First-principles data

formula & symmetry & system & method & remark & result & measured \\
\hline
Ag₂SeO₄(001) surface & Fddd & 9.4 Å slab & HSE & - & E_surf 0.3 J/m^2 & - \\
Hf₂SnS₄Se₂ & Cm & atomically thin sheet, 1-layer slab & HSE06+D3 & - & calculated direct band gap 2.171 eV & - \\
LaCu₂Si₂ & Fmmm & - & GGA-PBEsol & - & Θ_D (elastic) 437.2 K & LaCu2Si2 (I4/mmm): Debye temperature = 410 K (polycrystal, calorimetric, low-temperature specific heat by thermal relaxation) \\
TaWSe2Te2 & P3m1 & As substituting for Se (site 2 of 4), 1 in 12 & HSE & doubtful: it includes the strain energy of another functional's geometry & substitution energy 1.7 eV & - \\
Sc5PtAu4 & P4/mmm & (110) surface, 7.1 Å film & HSE & doubtful & N(E) within ~0.2 eV of E_F 0.630 states/eV per atom & - \\
HfZrMoZn & P4mm & - & PBEsol+DMFT & - & calculated energy gap 0.0 eV & - \\
La₂Ni₃RhGe₄ & C222 & Bi incorporated on the Ge sublattice (Bi(Ge)) (site 1 of 3), substitution level 1/12 & HSE & - & N(E) within ~0.4 eV of E_F 0.493 states/eV per atom & - \\
Ag₄Cu₃Ni₂ & C2/m & - & GGA-PBEsol & - & E_form 0.1 eV atom⁻¹ & - \\
L12 TaRh3 & Pm-3m & (111) surface, 13.3 Å film & vdW-DF3-opt1 & - & workfunction 5.2 eV & - \\
KN₂O₂SF₅ & P2₁/m & P incorporated on the O sublattice (P(O)) (2-fold site), substitution level 1/8 & LC-ωPBE & - & calculated maximum gap around the Fermi energy 7.922 eV; calculated energy separation between the highest filled and lowest empty states 7.922 eV; net spin magnetic moment per cell 1 μ_B; maximum spin magnetic moment on a single atom 0.534 μ_B & - \\
Pt₃Cu₂Al₁₀ & C2/m & neutral antisite Pt on the Al sublattice (Pt(Al)) (site 1 of 5), 45-atom simulation cell & r²SCAN & - & mean outward relaxation of the nearest neighbours around the defect 0.005 Å; maximum host-atom displacement Δr_max 0.133 Å & - \\
Zr₃CoGe₂(100) surface & Pnma & 16.0 Å slab & HSE & - & workfunction 4.1 eV & - \\
Rb2CuVS4 & Fddd & (010) surface, 16.6 Å film & GGA-PBEsol & - & E_surf 0.3 J/m^2 & - \\
V₇Co₆(101̄1) surface & R3̄m & 4.0 Å slab & r2SCAN+rVV10 & - & E_surf 3.5 J/m^2 & - \\
SrCa₂O₃(101̄0) surface & P3̄m1 & 12.0 Å slab & LDA & - & ionisation energy 3.2 eV & - \\
Pb₇SnS₆Se₂ & P1̄ & Cu incorporated on the Pb sublattice (Cu(Pb)) (next to 5 S and 1 Se), substitution level 1/14 & GGA-PBEsol & - & substitution energy 1.4 eV & - \\